r²SCAN+rVV10 run on HfPdAuGa in F-43m finished: density of electronic states g(E) within roughly 0.2 eV on either side of the Fermi level = 0.377 states/eV per atom, Fermi-surface average of v_F = 6.831 10⁵ m/s
HSE06 run on Ge2ZrTiO8 in Cmm2 finished: D_calc = 5.487 g/cm^3, average distance from each atom to its closest neighbor = 1.911 Å, lattice parameter a = 6.382 Å, unit-cell parameter b = 6.494 Å, c = 6.023 Å, average Ge-site bond length (6 nearest neighbors) = 1.907 Å
PBEsol run on FrNiH in Cmcm finished: density of electronic states g(E) within roughly 0.2 eV on either side of the Fermi level = 0.409 states/eV per atom
PBEsol run on Nb6C2ON3 in Cm finished: frequency of the lowest Γ-point optical mode (negative values denote imaginary frequencies) = 182.7 cm⁻¹
HSE06 run on WPtAu in P4/nmm finished: atomic volume = 16 Å3/atom
PBEsol run on CaPtSi3 in I4mm finished: calculated bandgap energy = 0.0 eV [experimental value: band gap = 0 eV (a metal, no gap)]
r²SCAN+D3(BJ)-ATM run on aluminium niobate in F-43m finished: m_e* = 2.38 m_e
r²SCAN+D4+SOC run on CsRbCd2P2 in P4mm finished: atomic volume = 29 Å3/atom
LDA run on CaMgSi2Al in I-4m2, lattice parameters set to CaMgGa2Al values finished: density of electronic states g(E) within roughly 0.2 eV on either side of the Fermi level = 0.376 states/eV per atom
TM run on NbIrCo in P63/mmc, 8 GPa finished: density of electronic states g(E) within roughly 0.2 eV on either side of the Fermi level = 0.744 states/eV per atom
r²SCAN run on In3Au4Zn in P4/mmm, on the lattice of Mg3Au4Zn finished: density of electronic states g(E) within roughly 0.2 eV on either side of the Fermi level = 0.307 states/eV per atom
PBEsol run on Ru2PdPtO8 in Immm (remark: without LO-TO splitting) finished: highest phonon wavenumber at q = 0 (without LO–TO splitting) = 721 cm⁻¹
LDA (VWN) run on Ti3Ta2Zn in Cmmm (remark: doubtful: the cells may differ in a second way, such as a distortion that only some of them made, so their differences needn't come from the stated change) finished: density of electronic states g(E) within roughly 0.2 eV on either side of the Fermi level = 1.252 states/eV per atom
PBEsol run on NaSr2LaSe4 in P2/m, ε_biax = -1% in the (001) plane finished: static k value = 14
PBEsol run on ZnBeSi2As4 in I-4 (remark: without LO-TO splitting) finished: highest phonon wavenumber at q = 0 (without LO–TO splitting) = 515 cm⁻¹
LDA run on silver aluminium telluride in R-3m finished: ρλ perpendicular to the c-axis = 22.75 10⁻¹⁶ Ω m², ρλ along the c-axis = 19.78 10⁻¹⁶ Ω m²
LDA run on BaInAs in P3m1 finished: formation energy from the elements = -0.8 eV atom⁻¹
r²SCAN run on LuCoPO in P4/nmm, ε_biax = +0.75% in the (001) plane (remark: without LO-TO splitting) finished: highest phonon wavenumber at q = 0 (without LO–TO splitting) = 563 cm⁻¹
HISS run on V6RhSi in Pm-3 finished: calculated bandgap energy = 0.0 eV
HSE06 run on Mn2Ge in P63/mmc, ε_biax = -1% in the (0001) plane finished: calculated bandgap energy = 0.0 eV
optB88-vdW run on ZrTiAs2 in P63mc finished: calculated bandgap energy = 0.0 eV
r²SCAN-L run on Ta2W7 in P-3m1 finished: formation energy from the elements = -0.1 eV atom⁻¹
rev-vdW-DF2 run on Sb2S2Te in C2/m finished: closest interatomic contact involving antimony = 2.684 Å
HSE06 run on AuRhO2 in P63/mmc finished: calculated direct gap E_g,dir = 2.524 eV, shear modulus (VRH average) = 60.38 GPa, E_VRH = 164.0 GPa, elastic stiffness constant C11 = 271.9 GPa, elastic stiffness constant C12 = 113.6 GPa, elastic stiffness constant C13 = 150.4 GPa
r²SCAN run on MgZn3Se2Te2 in Cm (remark: without LO-TO splitting) finished: highest phonon wavenumber at q = 0 (without LO–TO splitting) = 281 cm⁻¹
r²SCAN run on BaInFeF6 in P3m1 finished: highest spin moment of any atom = 4.143 Bohr magnetons
SevenNet-l3i5 (machine-learned potential) run on Ag8Al in I4/mmm, ε_biax = -3% in the (110) plane (remark: without LO-TO splitting) finished: highest phonon wavenumber at q = 0 (without LO–TO splitting) = 188 cm⁻¹
r²SCAN run on HgCd4Se4Te in Imm2 finished: m_e* = 0.06 m_e
PBEsol run on ScAu3Al2 in P4/mmm finished: frequency of the lowest Γ-point optical mode (negative values denote imaginary frequencies) = 32.27 cm⁻¹
r²SCAN+SOC run on Cu2InBTeSe3 in P1 (remark: doubtful: it includes the strain energy of another functional's geometry) finished: formation energy from the elements = -0.3 eV atom⁻¹
r²SCAN+rVV10 run on MnCo2AuN in P4/mmm, lattice parameters set to MnCo2CuN values finished: calculated bandgap energy = 0.0 eV
PBEsol run on Cu2CdSiSe4 in Pmn21, +4.5% shear strain between [100] and [001] (remark: without LO-TO splitting) finished: highest phonon wavenumber at q = 0 (without LO–TO splitting) = 406 cm⁻¹